Q: What does HSE06@PBE give for trigonal BaCd₂P₂ (P3̄m1, no. 164) (-0.8% (0001) biaxial strain)?
A: The calculated E_gap is 1.39 eV.
In the lab, unstrained BaCd2P2 (P-3m1) shows a band gap of 1.46 eV (powder, photoluminescence).

Task: estimate the PBE+D3(BJ) result for monoclinic Mn₅SbO₁₂ (C2/m, no. 12) (+2.4% (001) biaxial strain).
Answer: maximum local spin moment 2.895 μB and mean in-plane stress σ∥ (positive = tensile) 8.312 GPa

Task: estimate the PBE+U result for monoclinic CaAgMnF₆ (C2/c, no. 15).
Answer: magnetic moment per atom 0.44 μB per atom

Q: What does GW (G0W0 from PBE) give for rhombohedral GaAlAsSb (R3m, no. 160) (+2% (0001) biaxial strain)?
A: The calculated E_gap is 0.77 eV.

Task: estimate the MACE-MPA-0 (machine-learned potential) result for trigonal CdZnSSe (P3m1, no. 156).
Answer: lowest optical phonon frequency at Γ (imaginary shown as negative) 44.75 cm-1

Q: What does DFT (PBEsol) give for Hf3ZrSe8 (P-42m) (remark: doubtful)?
A: The reciprocal of the direction-averaged inverse hole effective mass is 0.741 m₀.

Task: estimate the PET-OMat-S (machine-learned potential) result for tetragonal CsCu₄S₃ (P4/mmm, no. 123).
Answer: atomic volume 19.1 A^3/atom

Q: What does DFT (PBE) give for rhombohedral SnPbSi₆ (R3m, no. 160) (lattice fixed to that of SnGeSi₆) (remark: without LO-TO splitting)?
A: The ω_max(Γ) is 474 cm-1.

Q: What does HSE06 hybrid DFT give for fcc Sr?
A: The calculated E_gap is 0.00 eV.
Experimentally, Sr (Fm-3m) has a band gap of 0 eV (a metal, no gap).

Q: What does DFT (PBEsol) give for monoclinic In₂GeSiO₇ (Cm, no. 8) (+2% axial strain in the [010] direction)?
A: The strain energy per atom is 1.490 meV/atom and the axial stress under uniaxial loading (tensile positive) is 2.085 GPa.

Q: What does DFT (PBEsol) give for rhombohedral CdB₂HfO₆ (R3̄, no. 148) ((0001)-plane biaxial strain: +2.4%, cell clamped out of plane)?
A: The strain energy per atom is 14.28 meV/atom and the mean in-plane stress σ∥ (positive = tensile) is 8.758 GPa.

Task: estimate the DFT (PBE) result for orthorhombic Na₄P₃Br₃ (Imm2, no. 44).
Answer: volumetric mass density 1.787 g cm⁻³, mean nearest-neighbour (NN) spacing 2.586 Å, a 7.744 Å, lattice parameter b 8.172 Å, cell parameter along the c axis 12.47 Å and Na-site bond distance averaged over the first neighbor shell 3.174 Å